{"compound": "δ′-NbN", "space_group": "P63/mmc, no. 194", "system": "-2.4% biaxial strain in the (0001) plane", "experiment": "unstrained NbN (phase not stated): band gap 0 eV (a metal, no gap)", "method": "PBEsol", "calculated band gap [eV]": 0.00}
{"compound": "zinc-blende CdTe", "space_group": "F-43m", "system": "at 1 GPa", "experiment": "CdTe (F-43m) at ambient pressure: band gap 1.56 eV (bulk)", "method": "PBE", "calculated smallest direct gap [eV]": 0.688}
{"compound": "B2 TiRu", "space_group": "Pm-3m, no. 221", "experiment": "volume 14.42 Å³/atom (diffraction)", "method": "r2SCAN", "volume [Å³ per atom]": 14.5}
{"compound": "AlNiBN", "space_group": "P4/nmm, no. 129", "method": "r2SCAN", "energy of formation [eV per atom]": -0.38}
{"compound": "InAl2PAs2", "space_group": "I-4m2", "method": "PBEsol+D3(BJ)", "volume [Å³ per atom]": 23.0}
{"compound": "InBP2", "space_group": "R3m, no. 160", "method": "PET-OMAD-S (machine-learned potential)", "volume [Å³ per atom]": 17.8}
{"compound": "fluorite-type NiSi2", "system": "at 2 GPa", "method": "PBE", "lowest optical phonon at the zone centre (negative if imaginary) [cm⁻¹]": 309.2}
{"compound": "rock-salt CaS", "system": "at 1 GPa", "method": "PBEsol", "hole mass (harmonic mean over directions) [m_e]": 0.467, "shear modulus (Hill average) [GPa]": 43.34, "Young's modulus (Hill average) [GPa]": 106.6, "elastic constant C11 [GPa]": 149.3, "elastic constant C12 [GPa]": 24.06}
{"compound": "α-Sc", "experiment": "volume 24.81 Å³/atom (diffraction)", "method": "r2SCAN+rVV10", "volume [Å³ per atom]": 24.7}
{"compound": "VSb2", "space_group": "I4/mcm", "system": "on the lattice of TiSb2", "method": "LDA", "density of states within about 0.2 eV of the Fermi level [states/eV per atom]": 0.956, "largest spin moment on one atom [μB]": 0.000}
{"compound": "In2PSb", "space_group": "R-3m", "method": "r2SCAN", "bulk modulus [GPa]": 66}
{"compound": "GaBP2", "space_group": "R3m, no. 160", "method": "LDA", "remark": "doubtful: the gap is so narrow that the bands may be inverted", "hole mass (harmonic mean over directions) [m_e]": 0.254}
{"compound": "Sn4SbAs3", "space_group": "Pm-3m", "method": "AM05", "remark": "doubtful: it includes the strain energy of another functional's geometry", "energy of mixing from SnAs and SnSb in the Fm-3m structure [meV/atom]": 30.03}
{"compound": "anatase TiO2", "space_group": "I41/amd, no. 141", "experiment": "volume 11.36 Å³/atom (diffraction)", "method": "MACE-MPA-0 (machine-learned potential)", "volume [Å³ per atom]": 11.8}
{"compound": "Ta-Rh-Al compound Ta2RhAl5", "space_group": "P4/mmm, no. 123", "system": "on the lattice of W2RhAl5", "method": "PBEsol", "mean distance to the nearest neighbour [Å]": 2.690, "mean distance from the Ta site to its 12 nearest neighbours [Å]": 2.755}
{"compound": "hawleyite (CdS)", "experiment": "CdS (P63mc): Poisson's ratio 0.364 (isotropic average of measured elastic constants), longitudinal speed of sound 4.5 km/s (single crystal, 300 K, piezoelectrically active mode), transverse speed of sound 1.79 km/s, Debye temperature 215 K (from elastic constants, low-temperature limit, T = 0)", "method": "PBEsol", "Poisson's ratio (Hill average)": 0.369, "longitudinal speed of sound in a polycrystal [km/s]": 4.179, "transverse speed of sound in a polycrystal [km/s]": 1.903, "elastic Debye temperature [K]": 218.9}
{"compound": "hexagonal GaN", "system": "-3% uniaxial strain along [0001]", "experiment": "unstrained GaN (wurtzite, P63mc): bulk modulus 204 GPa", "method": "PBEsol", "bulk modulus [GPa]": 204}
{"compound": "B1 ZnO", "experiment": "ZnO (P63mc): shear modulus 45.6 GPa (ceramic, pore-free), Young's modulus 125 GPa (ceramic, approximate, extrapolated to zero porosity, ultrasonic velocity)", "method": "PET-OMAD-S (machine-learned potential)", "shear modulus (Hill average) [GPa]": 71.32, "Young's modulus (Hill average) [GPa]": 188.0, "elastic constant C11 [GPa]": 238.9, "elastic constant C12 [GPa]": 138.3, "elastic constant C44 [GPa]": 90.15, "highest zone-centre vibration of the computed cell [cm⁻¹]": 456.0}
{"compound": "orthorhombic BaCl2", "space_group": "Pnma, no. 62", "experiment": "a = 7.865, b = 4.731, c = 9.421 Å (quoted from Brackett et al., on the paper's own axes), density 3.9 g/cm³ (given as relative density)", "method": "PBEsol", "lattice constant a [Å]": 7.781, "lattice constant b [Å]": 4.686, "lattice constant c [Å]": 9.360, "density [g/cm³]": 4.053, "mean distance to the nearest neighbour [Å]": 3.088}
{"compound": "chalcopyrite AgGaTe2", "experiment": "volume 29.51 Å³/atom (diffraction)", "method": "vdW-DF-C09", "volume [Å³ per atom]": 31.0}
{"compound": "ordered K0.75Li0.25", "space_group": "Fm-3m, no. 225", "method": "LDA", "density of states within about 0.4 eV of the Fermi level [states/eV per atom]": 0.658, "energy of mixing from K and Li in the Im-3m structure [meV/atom]": 94.59}
{"compound": "BeZn2S2Se", "space_group": "P3m1", "method": "PBEsol", "static permittivity": 9.1}
{"compound": "2H-SnS2", "space_group": "P-3m1", "system": "-3% biaxial strain in the (0001) plane", "method": "PET-MAD-S 1.6+D3(BJ) (machine-learned potential)", "energy relative to the unstrained cell [meV/atom]": 22.74, "mean in-plane stress, positive in tension [GPa]": -5.456}
{"compound": "Al3P2N", "space_group": "Imm2", "method": "GW (G₀W₀@PBE)", "remark": "doubtful", "calculated band gap [eV]": 1.19}